Simulation summary

Neutral interstitial C in fluorite-type Al2Cu (24-site supercell, μ_Al at the Al-rich limit) was studied in AM05 (remark: doubtful: it includes the strain energy of another functional's geometry), where its formation energy equals 2.94 eV.
Pb substituting for Al in ordered Al0.5In1.5S3 [R3, No. 146] (substitution level 1/4) was studied in GGA-PBEsol (remark: doubtful: the moment doesn't fit the electron count, so bands are partly filled on this k-mesh), where its net spin moment of the cell equals 0.781 μB and its largest spin moment on one atom equals 0.099 μB.
In the lab, LiBO2 (P21/c) shows an optical gap of 7.56 eV (vacuum-UV transmission cutoff). Within HSE06 hybrid DFT, monoclinic LiBO2 is found to have a calculated band gap of 7.45 eV.
A neutral S vacancy in a sheet of SnS2 (simulation box of 36 atoms) was studied in GGA-PBE (remark: doubtful), where its ionization energy equals 6.01 eV.